Calculated properties

monoclinic Ga2Se3 by DFT (PBEsol) → average volume per atom 24.5 Å³ per atom [expt.: volume = 24.56 Å³/atom (diffraction)]
Pd5SnSe2 (I4/mmm, No. 139), under biaxial strain of +3% in the (001) plane by HSE06+D3(BJ) → average volume per atom 16.8 Å³ per atom
Hf4CN (Cmmm, No. 65) by hybrid DFT (HSE06) → lowest Γ-point phonon frequency excluding acoustic modes (imaginary reported as negative) 53.21 1/cm
LaAuGa2 (R-3m, No. 166) by AM05 → ΔHf -0.67 eV per atom
Cu2GeSe3 (Cmc21, No. 36) by hybrid DFT (HSE06) → computed minimum direct energy gap 0.766 eV, hole effective mass mh* harmonically averaged over directions 0.456 mₑ [expt.: Cu2GeSe3 (Imm2): band gap = 0.8 eV, hole mass = 0.4 m_e]
epsilon-InSe (P-6m2), at 2 GPa by rev-vdW-DF2 (remark: without LO-TO splitting) → highest phonon wavenumber at q = 0 (without LO–TO splitting) 228 1/cm [expt.: InSe (P-6m2) at ambient pressure: highest zone-centre phonon = 226 cm⁻¹ (Raman scattering)]
Sc4Ga3N7 (R3m, No. 160) by DFT (PBEsol) → average volume per atom 10.4 Å³ per atom
HfV3Ga2C2 (P3m1) by DFT (r2SCAN) → electronic DOS in a window of about ±0.2 eV centered on the Fermi energy 0.516 states/eV per atom
La2Ni2SiAs (P-6m2, No. 187) by DFT (PBEsol) → average volume per atom 19.9 Å³ per atom
In2Al2N3P (Pmm2) by PET-OMAD-S (machine-learned potential) → ΔHf -0.49 eV per atom
AlIn3AsSb3 (Cm, No. 8) by PET-OMat-S (machine-learned potential) → polycrystalline P-wave velocity 3.749 km s⁻¹, polycrystalline shear wave velocity 2.082 km s⁻¹, Debye temperature from elastic constants 215.3 K
LaCr2Si2C (P4/mmm, No. 123), [001] axis strained uniaxially by -1% by SevenNet-0 (machine-learned potential) (remark: without LO-TO splitting) → highest phonon wavenumber at q = 0 (without LO–TO splitting) 384 1/cm
Li4SO3H4 (Pm, No. 6) by DFT (LDA) → me* 0.52 mₑ
Cd2HgZnSe3S (Pmm2, No. 25), under biaxial strain of +2.4% in the (001) plane by PET-MAD-S 1.6 (machine-learned potential) (remark: without LO-TO splitting) → highest phonon wavenumber at q = 0 (without LO–TO splitting) 262 1/cm
La2InGa3Al4 (Amm2), +1.6% uniaxial strain along [001] by HSE12s → computed energy gap 0.00 eV
InGaAl2P4 (P3m1, No. 156) by DFT (PBEsol) (remark: without LO-TO splitting) → highest phonon wavenumber at q = 0 (without LO–TO splitting) 440 1/cm
CdNiC2O6 (R-3, No. 148), under biaxial strain of -2% in the (0001) plane by r2SCAN+rVV10 → computed energy gap 3.00 eV
rhombohedral LaGaO3 (R-3c, No. 167), [0001] axis strained uniaxially by -2% by DD-RSH-CAM → computed minimum direct energy gap 6.618 eV [expt.: unstrained LaGaO3 (orthorhombic perovskite, Pnma): band gap = 4.4 eV]
Mg2TiNbO6 (R3, No. 146) by DFT (r2SCAN) → net magnetization 0.10 μB per atom
CdO (P3m1, No. 156) by DFT (r2SCAN) (remark: without LO-TO splitting) → highest phonon wavenumber at q = 0 (without LO–TO splitting) 460 1/cm [expt.: CdO (rocksalt, Fm-3m): highest zone-centre phonon = 262 cm⁻¹ (infrared measurements)]
V8Au (I4/mmm, No. 139) by hybrid DFT (HSE06) → average volume per atom 13.5 Å³ per atom
Tl2HfBr2I4 (C2/m, No. 12) by DFT (LDA) → me* 0.75 mₑ
BaBe2P2 (I4/mmm, No. 139) by SCAN (remark: doubtful: it includes the strain energy of another functional's geometry) → ΔHf -0.86 eV per atom
Hg3CdSeTe3 (Pmm2, No. 25) by r2SCAN+SOC → ΔHf -0.31 eV per atom
Cs2VF4 (I4/mmm, No. 139) by DFT (PBEsol) → net magnetization 0.00 μB per atom
Sr2FeO2F2 (I4/mmm), -3.6% uniaxial strain along [110], other dimensions held by hybrid DFT (HSE06) (remark: doubtful) → computed energy gap 1.65 eV
Pb3Sn2S2Se3 (R3m, No. 160), under biaxial strain of -0.5% in the (11-20) plane by DFT (r2SCAN) → lattice parameter c 52.56 Å, ρ 7.022 g/cm3, average nearest-neighbour interatomic distance 2.981 Å, minimum first-shell coordination distance d_min of Se 2.999 Å, distance from Se to its farthest first-shell neighbor 3.088 Å, relative change in the (11-20) interplanar spacing -0.084 %
GdFe2Si2 (I4/mmm, No. 139) by DFT (r2SCAN) → electronic DOS in a window of about ±0.2 eV centered on the Fermi energy 0.526 states/eV per atom, spin polarisation of the electronic states near the Fermi level -28.58 %, maximum spin magnetic moment on a single atom 6.826 μ_B
MnCuGa (P63/mmc, No. 194), under biaxial strain of +2.4% in the (11-20) plane by HSEsol → electronic DOS in a window of about ±0.2 eV centered on the Fermi energy 0.310 states/eV per atom, spin polarisation of the electronic states near the Fermi level -29.46 %, maximum spin magnetic moment on a single atom 4.216 μ_B
BaClBr (R-3m, No. 166) by DFT (PBEsol) (remark: without LO-TO splitting) → highest phonon wavenumber at q = 0 (without LO–TO splitting) 157 1/cm
NaLa2TaS4O2 (P1, No. 1) by MACE-MPA-0+D3(BJ) (machine-learned potential) (remark: doubtful) → average volume per atom 20.6 Å³ per atom
Ga3AlNAs3 (P3m1) by hybrid DFT (HSE06) → lowest Γ-point phonon frequency excluding acoustic modes (imaginary reported as negative) 51.25 1/cm